{"formula": "YSc2AlN4", "sg": "R-3m", "case": "neutral Al-on-Sc antisite, 32-atom cell", "xc": "CAM-B3LYP", "theoretical largest spacing between adjacent energy levels near the Fermi level [eV]": 4.181, "theoretical highest occupied to lowest unoccupied eigenvalue gap [eV]": 4.181}
{"formula": "Hf3Zr4N7", "sg": "R3", "case": "phosphorus on the nitrogen site (P_{N}) (site 2 of 3), 1/14 substitution", "xc": "HSE06", "mean density of states in a window of roughly ±0.4 eV centred on EF [states/eV per atom]": 0.292}
{"formula": "CaInAs", "sg": "P4/nmm", "case": "(110) slab, t_film = 11.7 Å", "xc": "r2SCAN+SOC", "remark": "doubtful: it includes the strain energy of another functional's geometry", "specific surface energy [J/m^2]": 0.43}
{"formula": "kesterite Cu2ZnSnSe4", "sg": "I-4", "case": "iridium on the tin site (Ir_{Sn}), 1/4 substitution", "xc": "HSE06", "theoretical largest spacing between adjacent energy levels near the Fermi level [eV]": 0.568, "theoretical highest occupied to lowest unoccupied eigenvalue gap [eV]": 0.000, "measured": "undoped Cu2ZnSnSe4 (I-4): band gap = 1.0 eV"}
{"formula": "IrCo5", "sg": "P-62m", "case": "(10-10) slab, t_film = 3.8 Å", "xc": "HSE06", "remark": "doubtful: it includes the strain energy of another functional's geometry", "specific surface energy [J/m^2]": 1.47}
{"formula": "In6PAs2Sb3", "sg": "P1", "case": "lead on the indium site (Pb_{In}) (site 5 of 6), 1/12 substitution", "xc": "SOGGA", "remark": "doubtful", "substitutional energy [eV]": 0.89}
{"formula": "Ta6Nb", "sg": "C2/m", "xc": "SevenNet-l3i5 (machine-learned potential)", "B0 [GPa]": 194}
{"formula": "Ti2MoAl5", "sg": "P4/mmm", "case": "Zr substituting for Ti (site 2 of 2), 1 in 8", "xc": "MACE-MPA-0 (machine-learned potential)", "substitutional energy [eV]": 0.20}